Computed values

YLaO2BrI (space group Imm2) by HSE06+D3(BJ) → harmonic mean of the directional hole effective masses 0.839 m_0, G_VRH 29.38 GPa, Young's modulus (Voigt–Reuss–Hill average) 71.54 GPa, maximum zone-centre phonon frequency ω_max of the modelled cell 586.3 cm^-1, mixing enthalpy with respect to P4mm Y2O2BrI and P4mm La2O2BrI 14.31 meV per atom, νH 0.218
ordered Zr0.5Ti0.5Ni3 (space group Cmmm) by r2SCAN+rVV10 → DOS near EF (about ±0.4 eV) 0.864 states/eV per atom, mixing enthalpy with respect to I4/mmm TiNi3 and I4/mmm ZrNi3 15.28 meV per atom
lanthanum nickel zinc silicide LaNiZnSi (space group R3m) by PET-OMat-S (machine-learned potential) → G_VRH 32.51 GPa, Young's modulus (Voigt–Reuss–Hill average) 86.00 GPa, C11 149.6 GPa, C12 69.32 GPa, C13 55.99 GPa, C33 92.99 GPa
LaSc2In intermetallic (space group P4/mmm), constrained to the LaY2In lattice by PBEsol → DOS near EF (about ±0.2 eV) 1.144 states/eV per atom, average Fermi velocity 2.556 10⁵ m/s
D022 Ni3Nb, +1% strain applied along the [001] axis by MS-PBEl → atomic volume 12 Å3/atom [expt.: unstrained Ni3Nb (I4/mmm): volume = 12.14 Å³/atom (diffraction)]
Sc3Ru2Cd intermetallic (space group P4/mmm) by HSE06 → C44 51.32 GPa, νH 0.293, aggregate compressional wave velocity VP 4.887 km/s, polycrystalline shear wave velocity 2.645 km/s, Debye characteristic temperature from elastic data 333.1 K
In3PAsSb (space group P3m1) by PET-MAD-S 1.6 (machine-learned potential) → atomic volume 30 Å3/atom
hexagonal SnNi3, (0001)-plane biaxial strain: +1.6%, cell clamped out of plane by HSE06 → DOS near EF (about ±0.2 eV) 0.338 states/eV per atom, energy relative to the unstrained structure 8.192 meV per atom, ⟨σ∥⟩ (tension positive) 6.235 GPa
AlZr3Ti2 intermetallic (space group P4/mmm) by HSE06 → formation energy per atom -0.1 eV per atom
tantalum tungsten nitride Ta2W3N5 (space group P-6m2) by AM05 → computed band gap Eg 0.0 eV
zirconium tantalum aluminum carbide ZrTaAlC (space group P-6m2) by MACE-MPA-0 (machine-learned potential) → atomic volume 16 Å3/atom
Tl3Ca3SeS2Cl3 (space group Cm), -1% strain applied along the [100] axis by r2SCAN+rVV10 → lowest ω_opt(Γ) (< 0 if imaginary) 41.78 cm^-1